Simulation summary

CdZn4S5 (Cm) / DD-RSH-CAM / calculated largest gap near EF 3.574 eV / calculated E_gap (HOMO-LUMO) 3.574 eV; vs measured: CdZn4S5 (alloy, F-43m): band gap = 3.25 eV (film, 190 nm, optical absorption)
ScTaO4 (scandium tantalate) (P2/m) / DFT (LDA) / calculated largest gap near EF 3.410 eV / calculated E_gap (HOMO-LUMO) 3.410 eV
FeGaAl (I4mm) / mBEEF / calculated largest gap near EF 0.262 eV / calculated E_gap (HOMO-LUMO) 0.262 eV
scheelite-type barium molybdate (I41/a), Ga(Mo) defect, 12.5% Ga doping / r²SCAN0 / calculated largest gap near EF 2.496 eV / calculated E_gap (HOMO-LUMO) 1.591 eV / total spin magnetic moment of the cell 3 μB / highest spin moment of any atom 0.672 μB; vs measured: BaMoO4 (I41/a): optical gap = 4.43 eV (at an unstated temperature, by optical absorption, on a single crystal)
Cd3HgTe4 (P3m1), neutral V(Cd) defect (site 3 of 3), supercell size: 32 atoms / TASK (remark: doubtful: the moment doesn't fit the electron count, so bands are partly filled on this k-mesh) / calculated largest gap near EF 0.973 eV / calculated E_gap (HOMO-LUMO) 0.000 eV; vs measured: Cd0.75Hg0.25Te (alloy, F-43m): optical gap = 1.15 eV (film, electrodeposited as x = 0.72, annealed at 300 C with Hg loss, optical absorption)
MnZn2WO6 (R3), Ag(Mn) defect, 1 of 4 replaced / DFT-HSE06 (remark: not the ground state) / calculated largest gap near EF 2.360 eV / calculated E_gap (HOMO-LUMO) 0.000 eV / total spin magnetic moment of the cell 14 μB / highest spin moment of any atom 4.346 μB
Ag4Cl3Br (I-42m), Te(Cl) defect (site 2 of 2), 1 of 12 replaced / r²SCANh / calculated largest gap near EF 1.389 eV / calculated E_gap (HOMO-LUMO) 0.000 eV / highest spin moment of any atom 0.319 μB
MgTe (magnesium telluride) (Imm2), neutral He(i) defect, +0.5% biaxial strain in the (110) plane, 32-atom supercell / PBE0@PBE / calculated largest gap near EF 3.958 eV / calculated E_gap (HOMO-LUMO) 3.958 eV; vs measured: undoped MgTe (F-43m): band gap = 3.6 eV
Sr2ZrTiO6 (C2/m), Ba(Sr) defect, 1 of 6 replaced / DFT-HSE06 / calculated largest gap near EF 4.130 eV / calculated E_gap (HOMO-LUMO) 4.130 eV
Nb2AsP (C2), Zr substituting for Nb (site 3 of 5), 1 in 16 / DFT-HSE06 / calculated largest gap near EF 0.204 eV
Na2ZnGe2S6 (Cc), Pb(Na) defect (6-fold site), 1 of 8 replaced / DFT-HSE06 / calculated largest gap near EF 2.330 eV / calculated E_gap (HOMO-LUMO) 0.000 eV; vs measured: undoped Na2ZnGe2S6 (Cc): band gap = 3.25 eV
ScF3 (R-3c), neutral F interstitial, 32-atom cell / DFT-HSE06 / calculated largest gap near EF 4.855 eV / calculated E_gap (HOMO-LUMO) 3.503 eV / total spin magnetic moment of the cell 1 μB / highest spin moment of any atom 0.472 μB